Q: What does HSE06 give for K2Li2US4 [C2/m]?
A: The calculated minimum direct energy gap is 2.78 eV.

Q: What does HSE06 give for YSc2IO8 [Cmmm]?
A: The calculated minimum direct energy gap is 3.40 eV, the calculated E_g (with SOC) is 3.29 eV and the calculated E_g^dir (with SOC) is 3.41 eV.

Task: estimate the HSE06 result for Ca7Cu17O24 [Pm].
Answer: calculated minimum direct energy gap 3.09 eV

Task: estimate the HSE06 result for NaCrF6 [Pnma].
Answer: calculated minimum direct energy gap 2.97 eV

Q: What does HSE06 give for Cs2RuBr2F4 [Fmmm]?
A: The calculated minimum direct energy gap is 2.14 eV.

Q: What does HSE06 give for C4H14Cl2N2Pd [P2_1/c]?
A: The calculated minimum direct energy gap is 4.18 eV and the calculated E_g (with SOC) is 4.08 eV.

Task: estimate the r2SCAN result for Rb2Ga3 [I4/mmm].
Answer: calculated minimum direct energy gap 0.41 eV

Q: What does HSE06 give for Gd6CoCl10 [P-1]?
A: The calculated minimum direct energy gap is 0.94 eV.

Q: What does GW (G₀W₀@r²SCAN) give for Y3ScO6 [Ia-3]?
A: The calculated minimum direct energy gap is 5.91 eV, the renormalisation factor Z at the valence-band maximum is 0.77, the CBM quasiparticle weight Z is 0.83, the calculated E_g (with SOC) is 5.90 eV and the calculated E_g^dir (with SOC) is 5.90 eV.

Q: What does HSE06 give for Rb3TbSc2Se6 [C2/m] (remark: 4f levels left out)?
A: The calculated minimum direct energy gap is 3.04 eV.

Q: What does HSE06 give for Ba2SiP2 [P2_1/c]?
A: The calculated minimum direct energy gap is 1.13 eV and the calculated E_g (with SOC) is 0.80 eV.

Q: What does HSE06 give for RbPaBi2 [R-3m]?
A: The calculated minimum direct energy gap is 1.54 eV, the calculated E_g (with SOC) is 0.63 eV and the calculated E_g^dir (with SOC) is 1.16 eV.

Task: estimate the HSE06 result for Bi4O7 [P-1].
Answer: calculated minimum direct energy gap 2.33 eV, calculated E_g (with SOC) 2.14 eV and calculated E_g^dir (with SOC) 2.27 eV
As measured, Bi4O7 (P-1) has a band gap of 1.89 eV (optical gap quoted from earlier work) and a band gap of 1.82 eV (powder, UV-vis diffuse reflectance).

Task: estimate the HSE06 result for RbCeSi2O6 [C2/c].
Answer: calculated minimum direct energy gap 4.42 eV

Task: estimate the HSE06 result for Ba2FeWO6 [Immm].
Answer: calculated minimum direct energy gap 1.94 eV and calculated E_g (with SOC) 1.92 eV

Task: estimate the HSE06 result for RaCO3 [Pnma].
Answer: calculated minimum direct energy gap 6.23 eV, calculated E_g (with SOC) 6.23 eV and calculated E_g^dir (with SOC) 6.23 eV